Simulation summary

Al3Sb2P in Cmc21, No. 36, (1 1 0) slab, 12.5 Å film by DFT (PBEsol) → computed smallest valence-to-conduction band gap at the same k-point 1.286 eV
rhombohedral germanium(II) telluride, (11-20) slab, 12.5 Å film by HSE06@PBE → computed smallest valence-to-conduction band gap at the same k-point 1.021 eV
indium gallium selenide InGaSe2 in P3m1, No. 156 by r2SCAN meta-GGA → computed smallest valence-to-conduction band gap at the same k-point 0.766 eV
copper zinc oxide CuZnO2, (110) film, about 8 Å thick ({110} on the underlying tetragonal axes), with Pb for the outermost Cu by optB88-vdW (remark: doubtful: the gap is so narrow that the bands may be crossed or inverted) → computed smallest valence-to-conduction band gap at the same k-point 0.152 eV
wurtzite indium mononitride, (10-10) slab, 12.4 Å film by HSE06 hybrid DFT → computed smallest valence-to-conduction band gap at the same k-point 0.833 eV; vs experiment: bulk InN (wurtzite, P63mc): band gap = 0.7 eV (298 K, approximate)
tetragonal yttrium oxide chloride, (1 0 0) slab, 9.8 Å film by PBE0@PBE → computed smallest valence-to-conduction band gap at the same k-point 6.730 eV
barium cadmium arsenide Ba2CdAs2 in Cmc21, No. 36 by HSE06@PBE → computed smallest valence-to-conduction band gap at the same k-point 1.060 eV
potassium zinc arsenide K4ZnAs2 in R-3m, No. 166, (11-20) slab, 8.5 Å film by PBE0@PBE → computed smallest valence-to-conduction band gap at the same k-point 1.480 eV
BN (boron nitride) in F-43m, No. 216, (1 1 0) slab, 10.2 Å film by non-SCC DFTB+LJ (tight binding) → computed smallest valence-to-conduction band gap at the same k-point 4.841 eV; vs experiment: BN (hexagonal (layered), P63/mmc): smallest direct gap = 6.42 eV (film, 300 K, photocurrent excitation spectroscopy)
cadmium zinc sulfide CdZnS2 in R3m, No. 160, (11-20) slab, 8.0 Å film by DFT (PBEsol) → computed smallest valence-to-conduction band gap at the same k-point 1.904 eV
BiSnSbTe4 in R3m, No. 160 by HSE03 → computed smallest valence-to-conduction band gap at the same k-point 0.406 eV
antifluorite dilithium selenide by HSE06@PBE → computed smallest valence-to-conduction band gap at the same k-point 4.327 eV
HfTiO4 in Pc by HSE06 hybrid DFT → computed smallest valence-to-conduction band gap at the same k-point 4.064 eV
ferroelectric lithium metatantalate, (11-20) slab, 10.3 Å film by DFT (PBEsol) → computed smallest valence-to-conduction band gap at the same k-point 3.498 eV; vs experiment: bulk LiTaO3 (R3c): smallest direct gap = 4.9 eV (298 K)
wurtzite zinc monosulfide in P63mc, No. 186, (10-10) slab, 6.6 Å film by PBE+D3(BJ) → computed smallest valence-to-conduction band gap at the same k-point 2.429 eV; vs experiment: bulk ZnS (2H, P63mc): band gap = 3.91 eV (2 K, gap at Gamma)
B2CSe in R3m, sheet, 1 layer by r²SCAN+rVV10 → computed smallest valence-to-conduction band gap at the same k-point 3.276 eV